We ran PBE on a monoclinic AlNbO$_4$(001) slab (C2/m) (18.7 Å film) and found that its calculated band gap is 3.21 eV.
When a (100) slab of CsCNS (about 8 Å thick, with O for the outermost S) is calculated with HSE06@PBE, the calculated band gap is 5.17 eV.
We ran PBEsol on a HfV$_3$(100) slab (Cmmm) (9.2 Å film) and found that its calculated band gap is 0.00 eV.
We ran HSE03 on Al$_2$In$_2$GaP$_5$ (Pm) and found that its calculated band gap is 1.88 eV.
When a Zn$_3$S$_2$Se(100) slab (Imm2) (3.8 Å film) is calculated with HSE06@PBE, the calculated band gap is 3.90 eV.
Experiment gives S (Fddd) a band gap of 2.65 eV (direct). We ran PBEsol on S (Pm$\bar{3}$m) and found that its calculated band gap is 0.00 eV.
We ran PBEsol on ScAlB$_{10}$N$_{12}$ (Imm2) and found that its calculated band gap is 2.88 eV.
When a Ca$_2$SbCl(11$\bar{2}$0) slab (P3m1) (4.6 Å film) is calculated with PBE, the calculated band gap is 1.47 eV.
Experimentally, bulk NbSe2 (2H, P63/mmc) has a band gap of 0 eV (a metal, no gap). When a nanosheet of NbSe$_2$ (P6$_3$/mmc) (3 layers) is calculated with vdW-DF-cx, the calculated band gap is 0.00 eV.
When Ba$_2$ZrHfO$_6$ (P4/mmm) is calculated with rSCAN, the calculated band gap is 3.88 eV.
Measurements on bulk In0.5Ga0.5Sb (alloy, F-43m) find a band gap of 0.43 eV. We ran PBE on an ordered In$_{0.5}$Ga$_{0.5}$Sb(11$\bar{2}$0) slab (P3m1) (4.4 Å film) and found that its calculated band gap is 1.28 eV.
We ran PBEsol on a sheet of Hf3SnS4Se2Te2 and found that its calculated band gap is 0.00 eV.
Experimentally, bulk SiC (4H, P63mc) has a band gap of 3.26 eV (300 K). When a 4H-SiC(10$\bar{1}$0) slab (P6$_3$mc) (8.0 Å film, hydrogen-capped) is calculated with RPBE, the calculated band gap is 2.85 eV.
When YTaO4 (P2/c) is measured, the optical gap is 5.1 eV (at an unstated temperature, from absorption and luminescence, on a powder). When M'-type YTaO$_4$ is calculated with r2SCAN0, the calculated band gap is 6.76 eV.
When the (001) facet of hübnerite (MnWO4) (slab thickness = 7.5 Å) is calculated with HSE06, the calculated band gap is 2.57 eV.
We ran HSE06@PBE on a nanosheet of ZrSn$_2$S$_6$ (C2/m) (2 layers) and found that its calculated band gap is 1.87 eV.
In experiments on PtO2 (P-3m1), the band gap is 1.3 eV (film, optical). When a nanosheet of alpha-PtO$_2$ (P$\bar{3}$m1) (5 layers) is calculated with PBE+D3(BJ), the calculated band gap is 1.38 eV.
We ran HSE03 on ordered Sn$_{0.5}$Ge$_{0.5}$O$_2$ (P2) and found that its calculated band gap is 3.63 eV.
When the (11-20) surface of GaAl2Sb3 (P3m1) (4.4 Å film) is calculated with PBE0@PBE, the calculated band gap is 2.56 eV.
Measurements on ZrSiO4 (phase not stated) find a band gap of 6.5 eV. When ZrSiO4 (F-43m) is calculated with PBE+D2, the calculated band gap is 4.88 eV.
Measurements on Ga2O3 (R-3c) find a band gap of 5.1 eV (α, corundum). We ran HSE06@PBE on alpha-Ga$_2$O$_3$ (R$\bar{3}$c) and found that its calculated band gap is 3.97 eV.
Experimentally, HfO2 (phase not stated) has a band gap of 5.6 eV (approximate, gate dielectric). When HfO$_2$ (Pbca) is calculated with PBE, the calculated band gap is 4.01 eV.
In the lab, BN (P-6m2) shows an optical gap of 6.1 eV (film, 1 layer, 10 K, deep-UV reflectance and photoluminescence). We ran LDA on a sheet of BN (P-6m2) (3 layers) and found that its calculated band gap is 4.31 eV.
We ran PBEsol on ScGa$_3$C$_3$ (P$\bar{6}$m2) and found that its calculated band gap is 0.00 eV.
Experiment gives bulk AlAs (F-43m) a band gap of 2.16 eV. We ran HSE06@PBE on a WZ AlAs(11$\bar{2}$0) slab (6.0 Å film) and found that its calculated band gap is 1.63 eV.
As measured, bulk Ag2Se (P212121) has a band gap of 0.2 eV (polycrystal). When the (010) surface of Ag2Se (Cmcm) (3.9 Å film) is calculated with PBE, the calculated band gap is 1.50 eV.
In experiments on Ba (Im-3m), the band gap is 0 eV (a metal, no gap). When Ba (Im$\bar{3}$m) is calculated with WC, the calculated band gap is 0.00 eV.
When thortveitite (Sc$_2$Si$_2$O$_7$) (C2/m) is calculated with HSE06, the calculated band gap is 6.46 eV.
We ran PBE on the (001) surface of ScAlO3 (C2/m) (17.3 Å film) and found that its calculated band gap is 3.41 eV.
We ran PBEsol on GaIn2P2As (Cm) and found that its calculated band gap is 0.39 eV.
When GaAlAsSb (Pm) is calculated with r2SCAN (remark: doubtful: the gap is so narrow that the bands may be crossed or inverted), the calculated band gap is 0.12 eV.
We ran HSE06 on a CuPt-ordered InP$_{0.5}$As$_{0.5}$(11$\bar{2}$0) slab (R3m) (4.2 Å film) and found that its calculated band gap is 2.30 eV.